According to MACE-MPA-0 (machine-learned potential), Ta3Ni (space group Pm-3n) has a cell volume per atom of 16.1 Å^3/atom.
At the r2SCAN+D3(BJ) level, Pt₅Zn₃ (space group R3̄m, #166) shows a cell volume per atom of 14.4 Å^3/atom.
In the lab, AlN (P63mc) at ambient pressure shows a volume of 10.43 Å³/atom (diffraction). According to PET-OMat-S (machine-learned potential), B1 AlN (at a pressure of 20 GPa) has a cell volume per atom of 7.8 Å^3/atom.
In the lab, unstrained Si2V (P6422) shows a volume of 12.82 Å³/atom (diffraction). At the r²SCAN level, C40 Si₂V (ε_[112̄0] = +1.2%, uniaxial) shows a cell volume per atom of 12.6 Å^3/atom.